Computed values

Hg2GeTe4 (I-42m, #121) | HSE06 | theoretical minimum vertical band gap 1.161 eV | median photon energy hν for optical transitions 3.982 eV [measured: Hg2GeTe4 (I-4): band gap = 0.4 eV (polycrystal, Goldsmid-Sharp estimate from the measured Seebeck maximum)]
Na2AgBiS4 (I-4, #82) | B1WC | theoretical minimum vertical band gap 1.612 eV
LiAs3O8 (C2/m, #12) | DD-r2SCANH | theoretical minimum vertical band gap 4.433 eV
Bi12TiO20 (I23) | GW (G0W0@PBEsol) | theoretical minimum vertical band gap 3.787 eV
CaN6 (P2_1/m, #11) | HSE06 | theoretical minimum vertical band gap 4.724 eV
O (C2/m, #12), pressure: 6 GPa | RS-DDH | theoretical minimum vertical band gap 1.923 eV
KLiMg3O4 (Cm, #8) | HSE06 | theoretical minimum vertical band gap 5.089 eV
B7NAs6 (I-4m2, #119), fixed B7NP6 cell | HSE06 | theoretical minimum vertical band gap 0.646 eV
GaBN2 (P-4m2, #115) | PBEsol | theoretical minimum vertical band gap 3.485 eV
pyrite-type PtO2 | MVS | theoretical minimum vertical band gap 0.719 eV
Bi2S3 (P31c), +0.8% biaxial strain in the (0001) plane | HSE06 | theoretical minimum vertical band gap 1.916 eV | orientationally averaged effective hole mass (harmonic average) 1.359 m_0 | total energy per atom referenced to zero strain 0.405 meV/atom | mean in-plane stress (negative in compression) 0.365 GPa [measured: Bi2S3 (Pnma): smallest direct gap = 1.7 eV (electrodeposited film)]
Mg2HgS2Te (I-4m2, #119), fixed Cd2HgS2Te cell | PBEsol | theoretical minimum vertical band gap 0.899 eV